HSE06 predicts that Zn incorporated on the Al sublattice (ZnAl) in 2H-AlN (12.5% Zn) has a calculated largest eigenvalue gap in the neighborhood of the Fermi level of 4.326 eV, a calculated E<sub>gap</sub> (HOMO-LUMO) of 0.000 eV, a net magnetic moment of the simulation cell (spin only) of 0.999 Bohr magnetons and a highest spin magnetic moment among all atomic sites of 0.179 Bohr magnetons. As measured, undoped AlN (wurtzite, P63mc) has a band gap of 6.28 eV (300 K).
LDA predicts that N incorporated on the O sublattice (NO) in Bi<sub>2</sub>O<sub>2</sub>Se (I4/mmm, No. 139) (1 in 10) (remark: doubtful: the moment doesn't fit the electron count, so bands are partly filled on this k-mesh) has a calculated largest eigenvalue gap in the neighborhood of the Fermi level of 0.629 eV and a calculated E<sub>gap</sub> (HOMO-LUMO) of 0.000 eV.
HSEsol predicts that the neutral Li interstitial (Li<sub>i</sub>) in MgHfTa<sub>2</sub>O<sub>8</sub> (P2, No. 3) (24-atom cell) has a calculated largest eigenvalue gap in the neighborhood of the Fermi level of 5.043 eV and a calculated E<sub>gap</sub> (HOMO-LUMO) of 0.000 eV.
r²SCAN+rVV10 predicts that C incorporated on the N sublattice (CN) (site 1 of 2) in BN (P-6m2, No. 187) (12.5% C) has a calculated largest eigenvalue gap in the neighborhood of the Fermi level of 2.894 eV and a calculated E<sub>gap</sub> (HOMO-LUMO) of 0.743 eV. In the lab, undoped BN (P-6m2) shows an optical gap of 6.04 eV (deep-UV cryogenic micro-photoluminescence of the exciton).
SCAN gives Bi incorporated on the Pb sublattice (BiPb) in TlPbI<sub>3</sub> (Cmcm, No. 63) (1 in 6) a calculated largest eigenvalue gap in the neighborhood of the Fermi level of 1.965 eV and a calculated E<sub>gap</sub> (HOMO-LUMO) of 0.000 eV. Experimentally, undoped TlPbI3 (Cmcm) has a band gap of 2.25 eV (single crystal).
HSE06 predicts that F incorporated on the S sublattice (FS) in tungstenite (WS<sub>2</sub>) (P6<sub>3</sub>/mmc, No. 194) (under +2.4% of biaxial strain in the (0001) plane, 1 in 16) (remark: doubtful: the moment doesn't fit the electron count, so bands are partly filled on this k-mesh) has a calculated largest eigenvalue gap in the neighborhood of the Fermi level of 0.452 eV, a calculated E<sub>gap</sub> (HOMO-LUMO) of 0.000 eV, a net magnetic moment of the simulation cell (spin only) of 0.500 Bohr magnetons and a highest spin magnetic moment among all atomic sites of 0.147 Bohr magnetons. Measurements on undoped WS2 (2H, P63/mmc) find a band gap of 1.35 eV (bulk).
HSE06 gives a neutral Hf vacancy in Zn2HfSnO6 (R3) (40-atom cell) a calculated largest eigenvalue gap in the neighborhood of the Fermi level of 2.487 eV, a calculated E<sub>gap</sub> (HOMO-LUMO) of 0.000 eV, a net magnetic moment of the simulation cell (spin only) of 4 Bohr magnetons and a highest spin magnetic moment among all atomic sites of 0.641 Bohr magnetons.
SCAN predicts that K<sub>2</sub>PtC<sub>2</sub> (P-3m1, No. 164) has a calculated largest eigenvalue gap in the neighborhood of the Fermi level of 1.044 eV and a calculated E<sub>gap</sub> (HOMO-LUMO) of 1.044 eV.